Computed values

Task: estimate the GW (G0W0@PBE) result for 2H-GaP (+1% [11-20] uniaxial strain).
Answer: calculated VBM–CBM gap 1.95 eV
Experiment gives GaP (P63mc) a band gap of 2.19 eV (nanostructure, film, 10 K, photoluminescence excitation).

Q: What does DFT (PBE) give for AlGaBN3 (space group P3m1)?
A: The average volume per atom is 9.5 Å^3/atom.

Task: estimate the r2SCAN meta-GGA result for SnCo (space group P6_3/mmc).
Answer: total magnetic moment per atom 0.51 μ_B/atom

Q: What does AM05 give for AlN (space group P6_3/mmc) (remark: doubtful: it includes the strain energy of another functional's geometry)?
A: The energy relative to zinc blende is 236.5 meV per atom.

Q: What does rev-vdW-DF2 give for SnGeSe2 (space group Cm)?
A: The calculated VBM–CBM gap is 0.57 eV.

Q: What does DFT (PBE) give for ordered Ni2Ge0.5Si0.5 (space group P-6m2) (remark: doubtful: it includes the strain energy of another functional's geometry)?
A: The heat of formation is -0.35 eV/atom.

Task: estimate the DFT (PBEsol) result for LaCu4Ni (space group Cmmm).
Answer: longest Cu–X distance (X = first-shell neighbor) 2.542 Å

Q: What does DFT (PBEsol) give for cubic perovskite ScLaO3 (space group Pm-3m)?
A: The mass per unit volume is 5.888 g/cm^3, the average nearest-neighbor distance is 2.181 Å, the a-axis length is 4.029 Å and the mean distance d_avg of the 12 nearest atoms from the La site is 2.849 Å.
As measured, ScLaO3 (perovskite, Pnma) has a density of 5.786 g/cm³ (from unit-cell volume).

Task: estimate the DFT-LDA result for ordered Ge0.5Sn0.5S1.5Se0.5 (space group P3m1) ((0001) plane strained biaxially by -1.5%).
Answer: average volume per atom 20.6 Å^3/atom

Task: estimate the rev-vdW-DF2 result for alpha-GeSe ((100) plane strained biaxially by -2%).
Answer: energy relative to the unstrained structure 6.452 meV per atom and ⟨σ∥⟩ (tension positive) -2.214 GPa

Task: estimate the MACE-MPA-0 (machine-learned potential) result for Cd2PdIn (space group F-43m).
Answer: average volume per atom 19.9 Å^3/atom

Task: estimate the r2SCAN meta-GGA result for ordered W0.75Mo0.25O3 (space group P4/mmm) (-3% [100] uniaxial strain).
Answer: calculated VBM–CBM gap 0.45 eV